Simulation summary

Formula; Space group; Case; measured; Functional; Remark; Result
Ba3Lu4O9; #148; -; -; MACE-MPA-0 (machine-learned potential); -; ΔHf -3.41 eV atom⁻¹
Li3NbO4; I4/mmm; -; -; MACE-MPA-0 (machine-learned potential); -; lowest ω_opt(Γ) (< 0 if imaginary) -147.0 1/cm
Sr2MgSb2; #36; -; -; DFT (LDA); -; computed smallest valence-to-conduction band gap at the same k-point 1.098 eV
NbPt2Cu; #47; -; -; PET-OMat-S (machine-learned potential); without LO-TO splitting; maximum zone-center phonon frequency (no LO-TO splitting) 212 1/cm
Cd2Zn4S5Se; R3m; -; -; PET-MAD-S 1.6 (machine-learned potential); -; ΔHf -0.91 eV atom⁻¹
TiSn; #194; keeping the TiGe lattice; -; PET-OMAD-S (machine-learned potential); -; lowest ω_opt(Γ) (< 0 if imaginary) 165.0 1/cm
Ba4H4IBr3; #107; -; -; DFT-r2SCAN; -; ΔHf -1.67 eV atom⁻¹
In2Al2PAs3; R3m; -; -; DFT-PBEsol; -; atomic volume 24.7 Å^3/atom
LaPdMnGe2; #119; under biaxial strain of +1% in the (110) plane; -; SevenNet-0 (machine-learned potential); without LO-TO splitting; maximum zone-center phonon frequency (no LO-TO splitting) 177 1/cm
La4NiPt3Si4; #5; -; -; DFT-HSE06; -; computed band gap 0.00 eV
Zr2AuGa; #47; -; -; DFT-PBEsol; -; "N(E) within ~0.2 eV of EF 0.856 states/eV per atom; avg. Fermi velocity vF 3.772 10⁵ m/s; GH 43.08 GPa; Hill Young's modulus EH 116.5 GPa; unscreened plasma energy averaged over polarisation directions 4.941 eV; bulk resistivity × MFP, directional mean 9.656 10⁻¹⁶ Ω m²"
BaMgLa2O5; Immm; -; -; DFT-PBEsol; -; "directional harmonic mean hole mass ⟨1/mh*⟩⁻¹ 2.079 m_0; GH 55.08 GPa; Hill Young's modulus EH 142.7 GPa; Poisson's ratio (Hill) 0.295; longitudinal sound speed in the polycrystalline material 5.490 km s⁻¹"
PtCuSb2; #164; -; -; PET-OMAD-S (machine-learned potential); -; "c44 32.55 GPa; Poisson's ratio (Hill) 0.348; longitudinal sound speed in the polycrystalline material 3.712 km s⁻¹; speed of sound (shear waves, polycrystal) 1.790 km s⁻¹; Debye temperature (elastic) 221.1 K"
MoW2N3; R32; -; -; DFT (LDA); -; atomic volume 9.9 Å^3/atom
Al2AsSb; #122; (001) biaxial strain, ε∥ = +2.4%, ε⊥ = 0; -; PET-MAD-S 1.6 (machine-learned potential); -; "strain-induced change in total energy 11.74 meV per atom; mean in-plane normal stress in the tension-positive convention 2.884 GPa"
β-PdCu; -; under biaxial strain of -1.5% in the (111) plane; -; HISS; -; "N(E) within ~0.2 eV of EF 0.177 states/eV per atom; avg. Fermi velocity vF 11.06 10⁵ m/s; strain-induced change in total energy 6.233 meV per atom; mean in-plane normal stress in the tension-positive convention -4.997 GPa"
PdAg2Br6; #162; -; -; WC; -; atomic volume 25.0 Å^3/atom
ZrOsIrAl; #216; -; -; vdW-DF; -; ΔHf -0.78 eV atom⁻¹
TiPdPtAu; I-4m2; -; -; SevenNet-0 (machine-learned potential); -; ΔHf -0.66 eV atom⁻¹
WTiRu6; #187; -; -; PBEsol+DMFT; -; computed band gap 0.00 eV
Mg3HgS4; #215; P = 2 GPa; -; PBEsol+D3(BJ); -; atomic volume 22.3 Å^3/atom
NbAs; #109; under +5.4% shear between [100] and [001]; -; DFT-r2SCAN; -; "strain-induced change in total energy 13.92 meV per atom; shearing stress (τ) 4.926 GPa"
GaAlB2Sb4; #25; under biaxial strain of +1% in the (001) plane; -; DFT-r2SCAN; -; lowest ω_opt(Γ) (< 0 if imaginary) 70.23 1/cm
Sn3InO; #221; under biaxial strain of +1% in the (001) plane; -; DFT-PBEsol; -; lowest ω_opt(Γ) (< 0 if imaginary) -178.5 1/cm
AlTe; #160; P = 1.5 GPa; -; HSE06+D3(BJ); -; computed band gap 1.21 eV
YLiO2; #166; -; -; DFT-r2SCAN; -; computed band gap 3.90 eV
InAuZrCl6; #156; -; -; SCAN; -; ΔHf -1.35 eV atom⁻¹
Cu3Au-type MnNi3; -; under biaxial strain of +0.8% in the (001) plane; unstrained MnNi3 (Pm-3m): volume = 11.60 Å³/atom (diffraction); DFT-r2SCAN; -; atomic volume 11.2 Å^3/atom
L12-ordered CrPt3; -; under biaxial strain of +0.75% in the (001) plane; unstrained CrPt3 (Pm-3m): volume = 14.52 Å³/atom (diffraction); DFT (LDA); -; atomic volume 14.1 Å^3/atom
Ta5Mo3; Cmmm; -; -; DFT-PBEsol; -; ρ(300 K) 9.3 μΩ cm
NaLiMgCl4; #10; -; -; SCAN+rVV10; -; average electron effective mass 0.41 m_0
In5PSb4; R3m; -; -; rMS-RPBEl; -; N(E) within ~0.2 eV of EF 0.044 states/eV per atom